First-principles data

[DFT (r2SCAN)] intermetallic Hf3Zr3ReBi2 in #40: formation energy = -0.3 eV per atom
[hybrid DFT (HSE06)] lithium iron selenide (LiFeSe2) in #122: calculated least direct gap = 2.30 eV
[DFT (r2SCAN)] Ta2NiH2 in I4/mmm: volume = 10 Å³ per atom
[hybrid DFT (HSE06)] ordered GaSe0.75S0.25 in #156: calculated band gap = 1.8 eV
[DFT (r2SCAN)] potassium molybdenum nitride (K3MoN3) in #12: magnetic moment = 0.0 μB per atom
[r2SCAN, from the Fermi surface] yttrium indium arsenide (Y5In2As) in #63: mean plasma frequency = 1.23 eV
[r2SCAN+rVV10] intermetallic CsInBi in #129: magnetic moment = 0.0 μB per atom
[DFT (r2SCAN)] intermetallic ScMnRh2 in #225: volume = 15 Å³ per atom
[r2SCAN with the coupling to phonons] radium niobium oxide (RaNbO3) in #221: Sommerfeld coefficient γ in r2SCAN = 3.68 mJ/(mol K²)
[DFT (r2SCAN)] PmNbO4 in C2/c (remark: 4f levels left out): calculated band gap = 4.2 eV
[DFT (r2SCAN)] Na7(HPO4)2(PO4) in #31: calculated band gap = 4.5 eV
[DFT-PBE] Y2AlSi2 in Immm: density = 4.24 g/cm³, energy above competing phases = -14 meV/atom, cohesive energy = 4.93 eV/atom, states at Fermi level = 0.53 per eV per atom
[r2SCAN+D4] CuNbBr3Cl3 in #146: magnetic moment = 0.0 μB per atom
[at 0 K, r2SCAN] Ba4Sb2O in #107: largest clamped Pockels coefficient r = 5.45 pm/V, largest clamped n³r = 114.1 pm/V, clamped n³r over the permittivity along the field in the best direction = 6.21 pm/V
[r2SCAN+rVV10] Sr2AtBrF2 in #99: magnetic moment = 0.0 μB per atom
[DFT (r2SCAN)] PdZr2SeS3 in Pm: volume = 22 Å³ per atom
[DFT (r2SCAN)] ordered PtSe0.25S0.75 in #115: formation energy = -0.5 eV per atom
[DFT (r2SCAN)] lanthanum molybdenum oxide (La2MoO6) in #121: volume = 17 Å³ per atom; vs measured: volume 14.85 Å³/atom (diffraction)
[r2SCAN+rVV10] Cu2HfBr6 in R-3: magnetic moment = 0.0 μB per atom
[DFT (r2SCAN)] calcium rhodium oxide (Ca3Rh2O6) in #12: formation energy = -2.2 eV per atom
[DFT (r2SCAN)] Cs3MgGe2Br9 in #160: density = 4.03 g/cm³, energy above competing phases = 29 meV/atom, cohesive energy = 3.00 eV/atom
[hybrid DFT (HSE06)] olivine LiMgAsO4 (remark: without LO-TO splitting): highest zone-center phonon = 923 cm⁻¹
[r2SCAN, for the best-conducting or the mean polarisation] intermetallic BaGa4 in #139: energy of the lowest plasmon for the best-conducting or the mean polarisation = 12.13 eV
[DFT (r2SCAN)] PdP2O6 in #53: share of the lattice thermal conductivity that is tunnelling between modes at 300 K by the Boltzmann equation in r2SCAN = 2 %, lattice thermal conductivity in its best direction at 300 K by the Boltzmann equation in r2SCAN = 21.63 W/(m K), mean lattice thermal conductivity with one isotope of each element at 300 K by the Boltzmann equation in r2SCAN = 15.24 W/(m K), share of the heat-carrying phonons' scattering that is by four-phonon collisions at 300 K by the Boltzmann equation in r2SCAN = 15 %